compound	symmetry	measured	theory	remark	result
cubic Cs₂HgTe	#225	-	vdW-DF-C09	-	shear modulus (Hill average) 9.46 GPa; Young's modulus (Hill average) 24.72 GPa; elastic constant C11 25.51 GPa; elastic constant C12 19.18 GPa; elastic constant C44 18.89 GPa
cubic yttrium phosphide	#216	-	DFT (PBE)	-	shear modulus (Hill average) 8.48 GPa; Young's modulus (Hill average) 24.22 GPa; energy relative to the rocksalt structure 544.4 meV/atom; Poisson's ratio (Hill average) 0.428; longitudinal speed of sound in a polycrystal 4.581 km/s
trigonal BAlAsN	#156	-	PET-OMat-S (machine-learned potential)	-	shear modulus (Hill average) 95.48 GPa; Young's modulus (Hill average) 232.5 GPa; elastic constant C11 303.3 GPa; elastic constant C12 64.23 GPa; elastic constant C13 47.41 GPa; elastic constant C33 309.5 GPa
hexagonal ordered NbSe₀.₅S₀.₅	#187	-	MACE-MPA-0 (machine-learned potential)	-	shear modulus (Hill average) 84.73 GPa; Young's modulus (Hill average) 220.5 GPa; elastic constant C11 257.7 GPa; elastic constant C12 126.6 GPa; elastic constant C13 148.7 GPa; elastic constant C33 316.3 GPa
Bi3Te2S	P-3m1	-	PET-OMat-S+D3(BJ) (machine-learned potential)	-	shear modulus (Hill average) 15.54 GPa; Young's modulus (Hill average) 41.13 GPa; elastic constant C11 65.11 GPa; elastic constant C12 28.80 GPa; elastic constant C13 29.86 GPa; elastic constant C33 46.15 GPa
cubic HfO2	Fm-3m	HfO2 (P21/c): shear modulus = 109.2 GPa (powder, sonic resonance at room temperature); HfO2 (monoclinic, P21/c): Young's modulus = 240 GPa (298 K); HfO2 (phase not stated): Poisson's ratio = 0.25 (bulk value)	DFT (LDA)	-	shear modulus (Hill average) 127.6 GPa; Young's modulus (Hill average) 333.8 GPa; elastic constant C11 624.4 GPa; elastic constant C44 78.25 GPa; Poisson's ratio (Hill average) 0.308
monoclinic ordered Sc₀.₅In₀.₅N	#5	-	SevenNet-0 (machine-learned potential)	-	shear modulus (Hill average) 83.70 GPa; Young's modulus (Hill average) 216.2 GPa; highest zone-centre vibration of the computed cell 557.3 cm⁻¹; energy relative to the C2/m order 1.325 meV/atom
tetragonal ThPd₂Ge₂	#139	-	SevenNet-0 (machine-learned potential)	-	shear modulus (Hill average) 19.02 GPa; Young's modulus (Hill average) 54.27 GPa; elastic constant C11 156.8 GPa; elastic constant C12 89.73 GPa; elastic constant C13 116.5 GPa; elastic constant C33 164.8 GPa
monoclinic NiPd	#12	-	EAM (force field)	-	shear modulus (Hill average) 44.44 GPa; Young's modulus (Hill average) 121.7 GPa; Poisson's ratio (Hill average) 0.369; longitudinal speed of sound in a polycrystal 4.529 km/s; transverse speed of sound in a polycrystal 2.062 km/s; elastic Debye temperature 293.4 K
2H-WS2	P63/mmc	WS2 (P63/mmc): Young's modulus = 302.4 GPa (monolayer)	rev-vdW-DF2	-	shear modulus (Hill average) 42.19 GPa; Young's modulus (Hill average) 101.7 GPa; elastic constant C11 241.2 GPa; elastic constant C12 53.45 GPa; elastic constant C13 10.05 GPa
rhombohedral FeZnTe₂	#160	-	SevenNet-0 (machine-learned potential)	not the ground state	shear modulus (Hill average) 13.00 GPa; Young's modulus (Hill average) 35.58 GPa; elastic constant C11 66.64 GPa; elastic constant C12 38.55 GPa; elastic constant C13 32.01 GPa; elastic constant C33 66.80 GPa
alpha-tin	#227	C11 = 69 GPa (cubic, single crystal), C12 = 29.3 GPa (gray tin), C44 = 36.2 GPa (gray tin, 300 K); Sn (I41/amd): shear modulus = 18.4 GPa (cast); Sn (beta (white tin), I41/amd): Poisson's ratio = 0.33; Sn (β, I41/amd): Young's modulus = 50 GPa (298 K)	GFN1-xTB (tight binding)	-	shear modulus (Hill average) 17.95 GPa; Young's modulus (Hill average) 48.88 GPa; elastic constant C11 74.52 GPa; elastic constant C12 50.83 GPa; elastic constant C44 23.73 GPa; Poisson's ratio (Hill average) 0.361
orthorhombic IrTiSi₂	#31	-	PET-OMat-S (machine-learned potential)	-	shear modulus (Hill average) 63.41 GPa; Young's modulus (Hill average) 168.3 GPa
Ti3VSi2Ge2	Pmmm	-	PET-OMAD-S (machine-learned potential)	-	shear modulus (Hill average) 31.05 GPa; Young's modulus (Hill average) 86.42 GPa; Poisson's ratio (Hill average) 0.392; longitudinal speed of sound in a polycrystal 5.539 km/s; transverse speed of sound in a polycrystal 2.339 km/s; elastic Debye temperature 323.1 K
TaC	P63/mmc	TaC (Fm-3m): shear modulus = 216 GPa (room-temperature experiment of Brown et al. 1966), Young's modulus = 560 GPa	PET-MAD-S 1.6 (machine-learned potential)	-	shear modulus (Hill average) 107.7 GPa; Young's modulus (Hill average) 281.4 GPa; energy relative to the rocksalt structure 105.3 meV/atom
monoclinic Hf₃NbC₂N₂	#8	-	PET-MAD-S 1.6 (machine-learned potential)	-	shear modulus (Hill average) 152.8 GPa; Young's modulus (Hill average) 373.6 GPa; Poisson's ratio (Hill average) 0.222; longitudinal speed of sound in a polycrystal 5.990 km/s; transverse speed of sound in a polycrystal 3.579 km/s; elastic Debye temperature 517.4 K
Zn4S3Te	P3m1	-	DFT (PBEsol)	-	shear modulus (Hill average) 30.50 GPa; Young's modulus (Hill average) 79.68 GPa; elastic constant C11 112.0 GPa; elastic constant C12 49.89 GPa; elastic constant C13 40.01 GPa
Hg2Cd2S3Se	P3m1	-	PET-OMAD-S (machine-learned potential)	-	shear modulus (Hill average) 14.60 GPa; Young's modulus (Hill average) 40.32 GPa; elastic constant C11 77.07 GPa; elastic constant C12 49.37 GPa; elastic constant C13 41.28 GPa; elastic constant C33 89.25 GPa
tetragonal MnFeCo₆	#123	-	MEAM (force field)	-	shear modulus (Hill average) 77.48 GPa; Young's modulus (Hill average) 205.9 GPa; elastic constant C11 267.4 GPa; elastic constant C12 170.3 GPa; elastic constant C13 164.8 GPa; elastic constant C33 266.6 GPa
monoclinic GaScSi₂O₇	#5	-	MACE-MPA-0 (machine-learned potential)	-	shear modulus (Hill average) 67.88 GPa; Young's modulus (Hill average) 177.3 GPa; Poisson's ratio (Hill average) 0.306; longitudinal speed of sound in a polycrystal 7.985 km/s; transverse speed of sound in a polycrystal 4.221 km/s; elastic Debye temperature 627.7 K
KPb2PCl2	P-6m2	-	DFT (PBEsol)	-	shear modulus (Hill average) 15.49 GPa; Young's modulus (Hill average) 40.46 GPa; elastic constant C11 49.11 GPa; elastic constant C12 26.89 GPa; elastic constant C13 23.70 GPa
rhombohedral CaSrNF	#160	-	SevenNet-0 (machine-learned potential)	-	shear modulus (Hill average) 25.53 GPa; Young's modulus (Hill average) 66.99 GPa; elastic constant C11 116.7 GPa; elastic constant C12 44.74 GPa; elastic constant C13 31.04 GPa; elastic constant C33 93.39 GPa
Heusler TiCo₂Sn	-	-	MACE-MPA-0 (machine-learned potential)	-	shear modulus (Hill average) 51.07 GPa; Young's modulus (Hill average) 138.9 GPa; elastic constant C11 192.7 GPa; elastic constant C12 151.9 GPa; elastic constant C44 92.78 GPa; Poisson's ratio (Hill average) 0.360
ZnCdGaSc3O8	R3m	-	DFT (PBEsol)	-	shear modulus (Hill average) 61.08 GPa; Young's modulus (Hill average) 162.4 GPa; elastic constant C11 262.2 GPa; elastic constant C12 123.2 GPa; elastic constant C13 102.8 GPa